Computed values

sodium beta-alumina [P6_3/mmc, #194] by r2SCAN0 → volume per atom 10 Å3/atom [measured: volume 10.53 Å³/atom (diffraction)]
praseodymium hexaboride [Pm-3m, #221] by DFT (r2SCAN) → volume per atom 10 Å3/atom [measured: volume 10.00 Å³/atom (diffraction)]
L21 Ru2HfSn by HSE06+D3 → volume per atom 16 Å3/atom
triclinic copper tungstate by DFT (PBE) → volume per atom 12 Å3/atom [measured: volume 11.02 Å³/atom (diffraction)]